Within DFT-HSE06, indium titanate (space group #62) is found to have a theoretical band gap of 3.7 eV. α-germanium(II) sulfide was studied in HSE06+D3, where its theoretical band gap equals 1.8 eV. Experiment gives GeS (Pnma) a band gap of 1.65 eV. lead bismuth oxyiodide (space group #63) was studied in DFT-HSE06, where its theoretical band gap equals 2.8 eV. In the lab, PbBiO2I (tetragonal, I4/mmm) shows a band gap of 1.92 eV (powder, UV-Vis diffuse reflectance). Within DFT-HSE06, GeSeS (space group #24) is found to have a theoretical band gap of 2.9 eV. Within r2SCAN+U, SrSCl (space group #12) is found to have a theoretical band gap of 1.9 eV. LaO(O<sub>2</sub>) (space group #63) was studied in r2SCANh, where its theoretical band gap equals 1.4 eV. Within DFT-HSE06, SrTi<sub>4</sub>O<sub>9</sub> (space group #85) is found to have a theoretical band gap of 4.7 eV. Within DD-RSH-CAM with spin-orbit coupling, Ti<sub>2</sub>Sn<sub>3</sub>O<sub>10</sub> (space group #35) is found to have a theoretical band gap of 4.8 eV.